Simulation summary

Crystal	Space group	System	Method	Remark	Result	experiment
YVN2	P6_3/mmc, hexagonal	-	HSE06 hybrid DFT	-	calculated direct band gap 0.753 eV	-
ScBi2S4Cl	C2/m, monoclinic	(010) face, 9.8 Å thin film	r2SCAN meta-GGA	-	calculated direct band gap 1.312 eV	-
ordered Cd0.5Hg0.5S	P3m1, trigonal	(11-20) face, 10.4 Å thin film	HSE06 hybrid DFT	-	calculated direct band gap 2.087 eV	-
gallium arsenate	C222_1, orthorhombic	-	HSE06 hybrid DFT	-	calculated direct band gap 5.499 eV	-
MgSnSi2O6	R3	sheet, 1 layer	HSEsol	-	calculated direct band gap 4.944 eV	-
kaolinite H4Al2Si2O9	-	freestanding sheet, 1 monolayer	HSEsol	-	calculated direct band gap 5.896 eV	-
B4PAs2Sb	R3m	(11-20) surface, 3.4 Å film	DFT-LDA	-	calculated direct band gap 1.456 eV	-
YMoN3	P2_1/m, monoclinic	(010) face, 3.6 Å thin film	DFT (PBEsol)	-	calculated direct band gap 1.472 eV	-
RbCdGeAs2	P-1	(010) surface, 15.6 Å film	HISS	-	calculated direct band gap 1.710 eV	-
PdN2O6	P2_1/c, monoclinic	-	r2SCAN+rVV10	-	calculated direct band gap 1.849 eV	-
SrYAgSTe2	Cmcm, orthorhombic	(010) face, 21.4 Å thin film	HSE06 hybrid DFT	-	calculated direct band gap 1.729 eV	-
KRhF6	-	(11-20) film, about 8 Å thick, with Cl for the outermost F	HSE06 hybrid DFT	doubtful: a missing or small moment may come from starting with too little spin, or none	calculated direct band gap 0.873 eV	-
anatase hafnium oxide	I4_1/amd, tetragonal	(110) face, 8.4 Å thin film	r2SCAN meta-GGA	-	calculated direct band gap 4.450 eV	bulk HfO2 (phase not stated): smallest direct gap = 5.9 eV
Rb2LiRhBr6	P-3m1	-	HSE06 hybrid DFT	-	calculated direct band gap 3.104 eV	-
BiTeS	C2/m, monoclinic	(010) face, 4.3 Å thin film	r2SCAN meta-GGA	-	calculated direct band gap 0.663 eV	-
BaLaAgS3	P2_1/m, monoclinic	(010) face, 6.4 Å thin film	r2SCAN meta-GGA	-	calculated direct band gap 1.823 eV	-
HgZn2S3	-	(11-20) slab, approximately 8 Å thick, indexed in the unit cell of the ordered structure	HSEsol	-	calculated direct band gap 2.648 eV	-
Cs2CaCdI6	P-3m1, trigonal	(10-10) face, 14.3 Å thin film	HSE06 hybrid DFT	-	calculated direct band gap 3.561 eV	-
CuBi3O6	P2/m, monoclinic	(110) face, 12.6 Å thin film	r2SCAN+D4	-	calculated direct band gap 0.564 eV	-
BaMgO2	Pnma, orthorhombic	-	r2SCAN meta-GGA	-	calculated direct band gap 3.846 eV	-
ordered CdSe0.2Te0.8	Imm2, orthorhombic	-	HSE06 hybrid DFT	-	calculated direct band gap 1.359 eV	CdSe0.2Te0.8 (alloy, F-43m): band gap = 1.43 eV (photoluminescence)
MgCd2S3	Cmc2_1, orthorhombic	(010) face, 3.5 Å thin film	DFT (PBEsol)	-	calculated direct band gap 2.519 eV	-
LaSeO3F	P-1, triclinic	(100) face, 9.2 Å thin film	HSE06 hybrid DFT	-	calculated direct band gap 5.978 eV	-
Ga2AlAsTe3	Cm	(010) surface, 4.1 Å film	HSE03	-	calculated direct band gap 2.445 eV	-
CsKCd2P2	P-3m1, trigonal	(11-20) face, 4.4 Å thin film	HLE17	-	calculated direct band gap 1.580 eV	-
In2Ga6Se7S	Cm, monoclinic	freestanding sheet, 2-layer	HSE06+D3	-	calculated direct band gap 2.393 eV	-
MgCd4Se2Te3	R3m, rhombohedral	(11-20) face, 6.7 Å thin film	HSE03	-	calculated direct band gap 2.203 eV	-
CsNaCd2Sb2	P-3m1, trigonal	(11-20) face, 9.7 Å thin film	HSE06 hybrid DFT	-	calculated direct band gap 1.144 eV	-
MgSnP	R-3m	(0001) surface, 9.1 Å film	MGGAC	-	calculated direct band gap 1.067 eV	-
Sn4GeS4Se6	Cm, monoclinic	-	HISS	-	calculated direct band gap 1.310 eV; hole effective mass (harmonic mean over directions) 0.463 mₑ	-
Cu2CdGeS3Te	Cm	(010) surface, 15.8 Å film	HISS+SOC	-	calculated direct band gap 2.303 eV	-
SrSbO2Cl	P2_1/m, monoclinic	-	WC	-	calculated direct band gap 3.696 eV	-